BAl6P6As (No. 160) / PET-OMAD-S (machine-learned potential) (remark: without LO-TO splitting) / ω_max(Γ): 699 cm-1
MgHgZnTe3 (Pmm2) / PBEsol / hole effective mass (harmonic mean over directions): 0.176 m0 / G_H: 15.38 GPa / Hill-averaged Young's modulus: 41.16 GPa / Poisson's ratio ν_H in the Hill approximation: 0.338 / isotropic aggregate V_P: 3.273 km/s
NiFeHfSi2 (No. 119) / PBEsol / compression modulus: 199 GPa
Ag3Au2Mg3 (No. 189) / r2SCAN / volume per atom: 18.1 Å^3/atom
ordered Sr0.5Ca0.5IrFeSn2 (No. 21) / r2SCAN (remark: not the ground state) / D_calc: 8.217 g/cm³ / average nearest-neighbor distance: 2.765 Å / length of lattice vector a: 6.068 Å / length of lattice vector b: 11.90 Å / length of lattice vector c: 6.149 Å / mean first-shell distance ⟨R⟩ for the Sn site: 2.651 Å
Bi2O2Se (No. 139) / PET-OMAD-S (machine-learned potential) / volume per atom: 18.2 Å^3/atom; vs measured: volume 18.49 Å³/atom (diffraction)
ordered CdS0.25Se0.5Te0.25 (No. 115), at p = 4 GPa / r2SCAN (remark: without LO-TO splitting) / ω_max(Γ): 281 cm-1
SeOCl2 (No. 11) / r²SCAN+D3(BJ) / theoretical lowest direct bandgap: 3.583 eV
ZrTi2Se3H3I3 (Cm) / MS-B86bl (remark: doubtful) / m_e*: 0.99 m0
AsSe3S2F (No. 1) / LDA (remark: doubtful: it includes the strain energy of another functional's geometry) / mixing enthalpy with respect to P1 AsS5F and P1 AsSe5F: 15.42 meV per atom
ordered SrZn0.5Cd0.5C2N4 (No. 38) / LAK / theoretical band gap: 2.91 eV
RhAgSe2 (No. 160) / r2SCAN / theoretical lowest direct bandgap: 0.667 eV
SnIn2CaO6 (No. 146), ε_biax = +1.5% in the (10-10) plane / r2SCAN / length of lattice vector c: 14.96 Å / D_calc: 6.078 g/cm³ / average nearest-neighbor distance: 2.117 Å / minimum first-shell distance around In: 2.112 Å / longest In–X distance (X = first-shell neighbor): 2.312 Å / lattice strain Δd/d_0 of the (10-10) planes: -1.310 %
Li5InF8 (I-4m2) / PBEsol (remark: without LO-TO splitting) / ω_max(Γ): 545 cm-1
PtPbF6 (R-3) / LDA / hole effective mass (harmonic mean over directions): 2.134 m0
HgCu2SiSTe2Se (No. 8), strained +1.2% in shear between [001] and [010] / r²SCAN+D4 / ΔE vs. the undeformed cell: 0.292 meV per atom / shearing stress: 0.324 GPa
FeB (P-6m2) / r2SCAN / D_calc: 6.902 g/cm³ / average nearest-neighbor distance: 2.024 Å / length of lattice vector a: 2.632 Å / length of lattice vector c: 2.673 Å / mean distance between the iron site and the 6 closest atoms: 2.024 Å; vs measured: FeB (Pnma): density 6.75 g/cm³
CaZn3SeTe3 (R3m) / r2SCAN / D_calc: 4.783 g/cm³ / average nearest-neighbor distance: 2.621 Å / length of lattice vector a: 4.383 Å / length of lattice vector c: 43.70 Å / mean distance between the calcium site and the 4 closest atoms: 2.850 Å
TiMg2O4 (No. 164), strained +3% in shear between [1-100] and [0001] / r2SCAN (remark: without LO-TO splitting) / ω_max(Γ): 772 cm-1; vs measured: unstrained TiMg2O4 (alloy, Fd-3m): highest zone-centre phonon 728 cm⁻¹ (Raman spectroscopy)
ordered In0.5Ga1.5PBi (No. 38) / HSE06 / volume per atom: 27.1 Å^3/atom
GeZr2TiO8 (No. 35) / r2SCAN / volume per atom: 11.3 Å^3/atom
CuSr2LiAs2 (No. 187) / TPSSh / theoretical band gap: 1.08 eV
SiC (Cmmm) / rev-vdW-DF2 / volume per atom: 14.6 Å^3/atom; vs measured: SiC (R3m): volume 10.33 Å³/atom (diffraction)
InAgSr (No. 44) / PET-OMAD-S (machine-learned potential) / G_H: 18.00 GPa / Hill-averaged Young's modulus: 47.25 GPa / Poisson's ratio ν_H in the Hill approximation: 0.312 / isotropic aggregate V_P: 3.199 km/s / polycrystalline transverse sound velocity: 1.670 km/s / Debye temperature Θ_D from the average sound velocity: 186.3 K
Fe4RuTa (No. 216) / HSE06 (remark: doubtful) / ΔE_f: -0.09 eV/atom
ZnSn2PbTe4 (No. 12), constrained to the CdSn2ZnTe4 lattice / PET-MAD-S 1.6 (machine-learned potential) / minimum optical phonon frequency ω_min at the Γ point (imaginary modes negative): 34.86 cm-1
Zr2LaKO6 (No. 123) / HSE06 / volume per atom: 14.0 Å^3/atom
Lu4Ba3O9 (No. 146), ε_biax = +2.4% in the (10-10) plane / WC / theoretical lowest direct bandgap: 3.262 eV; vs measured: unstrained Lu4Ba3O9 (R3): band gap 5.64 eV (powder, diffuse reflectance)
ordered Ba0.5Sr0.5PtAs (No. 164) / optB88-vdW / ΔE_f: -1.06 eV/atom
GaCa2Sr (No. 123) / r²SCAN+rVV10 / ΔE_f: -0.22 eV/atom
WMoO4 (R3m) / rVV10 (remark: without LO-TO splitting) / ω_max(Γ): 697 cm-1
Ca2SrO3 (No. 164) / PET-OMat-S (machine-learned potential) / volume per atom: 15.3 Å^3/atom